DFT results

Task: estimate the HSE06@PBE result for CdPbSSe [R3m].
Answer: calculated Eg^dir 1.797 eV

Q: What does HSE06@PBE give for w-boron nitride?
A: The calculated Eg^dir is 9.905 eV.
Experimentally, BN (hexagonal (layered), P63/mmc) has a smallest direct gap of 6.42 eV (film, 300 K, photocurrent excitation spectroscopy).

Task: estimate the PBE+D3(BJ) result for the (11-20) surface of Zn2SSe [R3m] (5.8 Å film).
Answer: calculated Eg^dir 2.254 eV

Task: estimate the DFT-HSE06 result for the (11-20) facet of NaBiS2 (sodium bismuth sulfide) [R-3m] (6.1 Å thick layer).
Answer: calculated Eg^dir 0.964 eV
As measured, NaBiS2 (alloy, Fm-3m) has a band gap of 1.4 eV (nanostructure, optical absorption).

Task: estimate the PBE+D3(BJ) result for the GeO4Sn (010) surface [Pmn2_1] (9.3 Å thick layer).
Answer: calculated Eg^dir 1.457 eV

Q: What does PBEsol+D3 give for the Al2As3In2P (010) surface [Cm] (4.1 Å thick layer)?
A: The calculated Eg^dir is 1.997 eV.

Task: estimate the GLLB-SC result for beta-platinum(II) iodide.
Answer: calculated Eg^dir 1.692 eV

Task: estimate the DFT-HSE06 result for the AlN3ScY (11-20) surface [P3m1] (9.5 Å thick layer).
Answer: calculated Eg^dir 2.128 eV